First-principles data

Fr2 I6 In1 La1 in Fm-3m by r2SCAN+D3(BJ)-ATM → theoretical smallest valence-to-conduction band gap at the same k-point 2.522 eV
MgAl2O4 spinel in Fd-3m, +0.8% uniaxial strain along [110] by HSE12s → theoretical smallest valence-to-conduction band gap at the same k-point 7.533 eV
BaIn2TeSe3 in C2, -3% biaxial strain in the (100) plane, other dimensions held by r²SCAN → theoretical smallest valence-to-conduction band gap at the same k-point 2.104 eV
Hf1 Li1 Pt1 Tl1 in F-43m by evGW@r2SCAN → theoretical smallest valence-to-conduction band gap at the same k-point 2.314 eV
3R beta-CuCNS, +2% uniaxial strain along [11-20] by HSE06 → theoretical smallest valence-to-conduction band gap at the same k-point 3.723 eV; vs lab value: CuCNS (rhombohedral beta-CuCNS, R3m): smallest direct gap = 3.84 eV (film, UV-vis absorption)
Br4 Nb1 O1 Tl1 in C2 by SCAN0 → theoretical smallest valence-to-conduction band gap at the same k-point 3.073 eV
Ag2 Na1 O9 Ta3 in P-3m1 by DD-r2SCANH → theoretical smallest valence-to-conduction band gap at the same k-point 4.222 eV
In1 Na1 Se2 in P-3m1, -2% biaxial strain in the (0001) plane by r²SCAN → theoretical smallest valence-to-conduction band gap at the same k-point 1.846 eV
Pd1 Pt1 S8 Sn2 in P-1, +1.2% biaxial strain in the (100) plane by r2SCAN0 → theoretical smallest valence-to-conduction band gap at the same k-point 2.399 eV
ordered CdS0.5Se0.5 in P-4m2, +3% biaxial strain in the (110) plane by GW (G0W0 from HSE06) → theoretical smallest valence-to-conduction band gap at the same k-point 1.820 eV
Ge2 In1 O7 Sc1 in C2 by TASK → theoretical smallest valence-to-conduction band gap at the same k-point 4.824 eV
BaTiF6 in Fm-3m by HSE06 → theoretical smallest valence-to-conduction band gap at the same k-point 7.269 eV
Al1 Sb1 Te1 Zn1 in R3m, -1% uniaxial strain along [1-100] by HSE06 → theoretical smallest valence-to-conduction band gap at the same k-point 1.993 eV
HfTeS4 in C2/m by HISS+SOC → theoretical smallest valence-to-conduction band gap at the same k-point 1.597 eV
Sr2CaTe3 in P-3m1 by M05 → theoretical smallest valence-to-conduction band gap at the same k-point 4.168 eV
Mg2Cd2HgTe5 in Imm2 by PBEsol → theoretical smallest valence-to-conduction band gap at the same k-point 0.969 eV
ThOHI in R-3m by HSE06+D3(BJ) → theoretical smallest valence-to-conduction band gap at the same k-point 4.299 eV
Be1 S3 Zn2 in Imm2 by PBEsol → theoretical smallest valence-to-conduction band gap at the same k-point 2.872 eV
Li2AgIrCl6 in P-3m1 by HSE06 → theoretical smallest valence-to-conduction band gap at the same k-point 3.556 eV
Ag3 As2 O8 Sc1 in C2/m, +3% uniaxial strain along [010], other dimensions held by HSE06 → theoretical smallest valence-to-conduction band gap at the same k-point 2.892 eV
Cd1 S1 in P3121 by BLYP → theoretical smallest valence-to-conduction band gap at the same k-point 0.892 eV; vs lab value: Cd1 S1 (P63mc): band gap = 2.42 eV (bulk)
Al5 Bi2 P1 Sb2 in R3m, +0.8% biaxial strain in the (0001) plane by HISS → theoretical smallest valence-to-conduction band gap at the same k-point 0.757 eV, E_strained − E_unstrained 1.466 meV per atom, average in-plane normal stress (+ tensile, − compressive) 1.031 GPa
CaO in P63/mmc, +0.75% biaxial strain in the (0001) plane by r²SCAN → theoretical smallest valence-to-conduction band gap at the same k-point 3.924 eV; vs lab value: unstrained CaO (Fm-3m): smallest direct gap = 7.08 eV (assigned to Γ though others put the least direct gap at X, at an unstated temperature)
B2 N1 P1 in I-42d, -2% uniaxial strain along [100] by r²SCAN → theoretical smallest valence-to-conduction band gap at the same k-point 2.708 eV
Pb1 Sn1 Te2 in Pmmn by r2SCAN+rVV10+SOC (remark: doubtful: the gap is so narrow that the bands may be crossed or inverted) → theoretical smallest valence-to-conduction band gap at the same k-point 0.083 eV
GaAlBP3 in P3m1, +0.75% biaxial strain in the (0001) plane by PBEsol → theoretical smallest valence-to-conduction band gap at the same k-point 1.007 eV
ordered Cs0.5K0.5LiO in Cm by rVV10 → theoretical smallest valence-to-conduction band gap at the same k-point 1.869 eV
Cl2 I1 In1 in C2/m by CAM-B3LYP → theoretical smallest valence-to-conduction band gap at the same k-point 6.354 eV
ordered LiGaSe0.5Te1.5 in C2 by r²SCAN → theoretical smallest valence-to-conduction band gap at the same k-point 2.236 eV
Ca3WO6 in P21/c, +1.2% biaxial strain in the (100) plane by r2SCAN+D3(BJ)-ATM → theoretical smallest valence-to-conduction band gap at the same k-point 3.853 eV
zincblende CdSe, +1.5% uniaxial strain along [110] by N12 → theoretical smallest valence-to-conduction band gap at the same k-point 0.536 eV; vs lab value: unstrained CdSe (zincblende, F-43m): band gap = 1.7 eV (300 K)
Bi1 S3 Sc1 in R3c, +1.6% uniaxial strain along [1-100], other dimensions held by rVV10 → theoretical smallest valence-to-conduction band gap at the same k-point 1.639 eV